Calculated properties

[DFT (PBEsol)] Mo (space group Im3̄m), at 4.5 GPa: average DOS within approximately ±0.2 eV of the Fermi level = 0.612 states/eV per atom, average Fermi velocity = 8.132 10⁵ m/s
[DFT (PBEsol)] L12-ordered Fe₃Pt: average DOS within approximately ±0.2 eV of the Fermi level = 1.154 states/eV per atom, spin polarisation near the Fermi level = -35.62 %, G_VRH = 62.16 GPa, polycrystalline Young's modulus (Hill) = 167.6 GPa, c11 = 220.8 GPa, c12 = 164.9 GPa
[DFT (PBE)] LiLaGeP2 (space group Pmmm), on the lattice of LiLaSnP2: average DOS within approximately ±0.2 eV of the Fermi level = 0.325 states/eV per atom
[r2SCAN meta-GGA] Ta₂W₃ (space group C2/m): average DOS within approximately ±0.2 eV of the Fermi level = 0.526 states/eV per atom
[r2SCAN meta-GGA] ThCu₂Pb₂ (space group P4/nmm): average DOS within approximately ±0.2 eV of the Fermi level = 0.310 states/eV per atom
[vdW-DF-C09] Pt₄Ge₃Si₃ (space group P6̄m2), in the unit cell of Pt₄Sn₃Si₃: average DOS within approximately ±0.2 eV of the Fermi level = 0.416 states/eV per atom
[DFT (PBE)] SrCr₂As₂ (space group I4/mmm), uniaxial strain ∥ [001]: +3.6%: average DOS within approximately ±0.2 eV of the Fermi level = 0.650 states/eV per atom, largest local spin magnetic moment μ_spin = 2.436 μB, E_strained − E_unstrained = 4.242 meV per atom, uniaxial stress σ (positive in tension) = 1.975 GPa; vs experiment: unstrained SrCr2As2 (I4/mmm): ordered moment = 1.9 μB (polycrystal, for Cr, 12 K, neutron powder diffraction)
[RPBE] MnAl (space group Pm3̄m): average DOS within approximately ±0.2 eV of the Fermi level = 0.980 states/eV per atom, average Fermi velocity = 2.612 10⁵ m/s, spin polarisation near the Fermi level = -80.25 %, largest local spin magnetic moment μ_spin = 1.914 μB; vs experiment: MnAl (τ, P4/mmm): ordered moment = 1.94 μB (for Mn)
[DFT (PBEsol)] ScNi₅ (space group P6/mmm): average DOS within approximately ±0.2 eV of the Fermi level = 1.019 states/eV per atom, spin polarisation near the Fermi level = -27.12 %, largest local spin magnetic moment μ_spin = 0.385 μB
[DFT-LDA] Ni3Sn4 (space group C2/m): average DOS within approximately ±0.2 eV of the Fermi level = 0.453 states/eV per atom
[revPBE] GeSiCSn (space group Pmm2): average DOS within approximately ±0.2 eV of the Fermi level = 0.256 states/eV per atom, average Fermi velocity = 8.631 10⁵ m/s
[r2SCAN meta-GGA] Ta₃NbC₄ (space group Cmmm): average DOS within approximately ±0.2 eV of the Fermi level = 0.312 states/eV per atom
[PBE+rVV10L] ZnGeAs₂ (space group R3m): average DOS within approximately ±0.2 eV of the Fermi level = 0.170 states/eV per atom, average Fermi velocity = 4.577 10⁵ m/s, ΔE relative to I4̄2d = 57.81 meV per atom
[DFT (PBE)] Co₂Cu (space group I4/mmm): average DOS within approximately ±0.2 eV of the Fermi level = 0.943 states/eV per atom, average Fermi velocity = 3.419 10⁵ m/s, spin polarisation near the Fermi level = -67.41 %, largest local spin magnetic moment μ_spin = 1.587 μB, isotropically averaged Drude plasma energy = 6.419 eV, basal-plane Drude plasma energy ħω_p = 6.662 eV
[DFT (PBEsol)] MnFePt₆ (space group Fm3̄m), in the unit cell of MnFeNi₆: average DOS within approximately ±0.2 eV of the Fermi level = 0.982 states/eV per atom, spin polarisation near the Fermi level = -6.25 %, largest local spin magnetic moment μ_spin = 3.139 μB
[r2SCAN meta-GGA] Hf₃Nb₂C₅ (space group R3̄m), at 2.5 GPa: average DOS within approximately ±0.2 eV of the Fermi level = 0.275 states/eV per atom